Computed values

Compound; Symmetry; System; Method; Remark; Result; measured
intermetallic MnPt2Al4; R-3m; -; SevenNet-0 (machine-learned potential); -; formation energy -0.8 eV/atom; -
intermetallic MoCo2Ti; I4/mmm; -; MACE-MPA-0 (machine-learned potential); without LO-TO splitting; highest zone-center phonon 266 cm-1; -
TeAsI; C2; -; r2SCAN+D3(BJ); -; formation energy -0.2 eV/atom; -
intermetallic Au5Cu3; I4mm; at 2 GPa; EV93; -; density of states within about 0.2 eV of the Fermi level 0.268 states/eV per atom; -
A15 Nb3Al; Pm-3n; -1.5% uniaxial strain along [001], other dimensions held; HSE06; -; "density of states within about 0.2 eV of the Fermi level 1.061 states/eV per atom; energy relative to the unstrained cell -0.263 meV/atom; uniaxial stress, positive in tension -2.092 GPa"; -
GaAl4P2As3; R3m; sheared by +1.8% between the [11-20] and [0001] axes; PBEsol; -; calculated smallest direct gap 1.483 eV; -
Cu9In4; P-43m; at 5 GPa; PBEsol; without LO-TO splitting; highest zone-center phonon 252 cm-1; -
MoCoNi2Si5; Imm2; -1% biaxial strain in the (100) plane; PBEsol; -; volume 13 Å³/atom; -
tantalum niobium tungsten carbide (TaNb6WC4); P3m1; at 4 GPa; r²SCAN; -; change in volume -1.556 %; -
zirconium nickel silicide (ZrNiSi3); Cmmm; -; PBEsol; -; volume 15 Å³/atom; -
AgGaS2 (silver gallium sulfide); R-3m; sheared by +1.5% between the [11-20] and [1-100] axes; r²SCAN; -; calculated band gap 1.2 eV; unstrained AgGaS2 (I-42d): band gap = 2.62 eV (298 K)
Sr2AuAsO6; C2/m; (010) biaxial strain, ε = +1.5%; r²SCAN; -; volume 13 Å³/atom; -
intermetallic NiAgCuAl5; P3m1; -; HSE06; -; calculated band gap 0.0 eV; -
Cs2SnCl4I2; I4/mmm; -; r²SCAN; -; "density 3.929 g/cm³; mean distance to the nearest neighbour 2.859 Å; lattice constant a 8.012 Å; lattice constant c 10.27 Å; mean distance from the Cs site to its 12 nearest neighbours 3.898 Å"; -
Al5InN2As4; P3m1; -; r²SCAN; -; volume 19 Å³/atom; -
MoNb2Si3Ge3; C2; -; PBEsol; -; formation energy -0.5 eV/atom; -
HfRh5; Cmmm; at 8 GPa; PET-OMAD-S (machine-learned potential); -; volume 14 Å³/atom; -
RbPuCO5; P63/mmc; -; r²SCAN; -; volume 15 Å³/atom; -
lead zinc oxide (PbZn2O3); Immm; -; HSE06; -; bulk modulus 135 GPa; -
C14H12Ag2F6N4O4; P-1; -; r2SCAN+D3(BJ); doubtful; electron effective mass 4.27 m_e; -
CSe2; Pa-3; -; rVV10; -; "elastic constant C44 4.57 GPa; Poisson's ratio (Hill average) 0.331"; -
inverse Heusler Fe2CoGe; -; (110) biaxial strain, ε = +2%; PBEsol; -; magnetic moment 1.3 μB/atom; unstrained Fe2CoGe (F-43m): saturation moment per atom = 1.35 μB (polycrystal, 5 K, SQUID magnetometry at 5 T)
B5NAs2Sb2; R3m; -; LDA; -; density of states within about 0.2 eV of the Fermi level 0.057 states/eV per atom; -
Cd6S2SeTe3; Cm; +2% biaxial strain in (001), no Poisson relaxation; Stillinger-Weber (force field); -; "energy relative to the unstrained cell 8.191 meV/atom; mean in-plane stress, positive in tension 2.138 GPa"; -